Calculated properties

With fully quasi-harmonic phonons in HSE06 (with r2SCAN's k-mesh correction), we obtain for scheelite-type BaMoO4 a full-QHA orientation-averaged linear expansion coefficient α_L at 300 K with the HSE06 hybrid functional of 15.4 10⁻⁶/K. In experiments on it, the linear thermal expansion coefficient is 8.53 10⁻⁶/K (powder, 298 to 1273 K, high-temperature X-ray diffraction).